Calculated properties

As measured, unstrained MgSiO3 (R-3) has a volume of 8.75 Å³/atom (diffraction). DFT (PBEsol) gives akimotoite (magnesium metasilicate) (uniaxial [11̄00] strain of -3%) a mean atomic volume of 9 Å^3/atom. r2SCAN meta-GGA predicts that Ba₂SrRu₃O₉ [R3̄m, no. 166] has an E_f of -2.0 eV/atom. DFT (PBEsol) gives La₄BiSbSe₂ [P2/m, no. 10] a ΘD (elastic) of 232.4 K. rSCAN gives Rb2MgMnF6 [P4/mmm] (+1.5% biaxial strain in the (001) plane) (remark: not the ground state) a magnetic moment per atom of 0.5 μB per atom. r2SCAN0 predicts that GeAs₄STe₆ [P3̄m1, no. 164] ((0001) biaxial strain, ε = +1.5%) has a calculated band gap of 1.0 eV. N12 predicts that CaSbSe3 [R-3] (on the lattice of CaSbS3) has a hole effective mass (harmonic mean over directions) of 1.046 m_e. DFT (PBEsol) predicts that CaMnO₃ (calcium manganate) [Cmcm, no. 63] has a mean atomic volume of 16 Å^3/atom. r2SCAN+rVV10 predicts that SnSTe [P2₁/m, no. 11] has a D(E) averaged from about 0.2 eV below to about 0.2 eV above EF of 0.151 states/eV per atom and a ΔE relative to P2/m of 17.98 meV atom⁻¹. optB88-vdW gives BaCu2O2 [I41/amd] (+2% uniaxial strain along [001]) a strain energy Es of 2.258 meV atom⁻¹ and a stress along the uniaxial loading direction (positive for tension) of 2.124 GPa. DFT (PBEsol) gives SrLa₃Mg₄ [I4/mmm, no. 139] a calculated band gap of 0.0 eV. Measurements on unstrained LiLa2RuO6 (P21/c) find a volume of 12.20 Å³/atom (diffraction). DFT (PBEsol) gives LiLa₂RuO₆ [P2₁/c, no. 14] (uniaxial [100] strain of -2%) a mean atomic volume of 12 Å^3/atom. N12-SX predicts that a two-dimensional structure of HfZrTi₂Se₈ (uniaxial strain of +0.5% in the sheet plane, transverse to the shortest primitive vector) has an E_vac − E_VBM of 5.7 eV.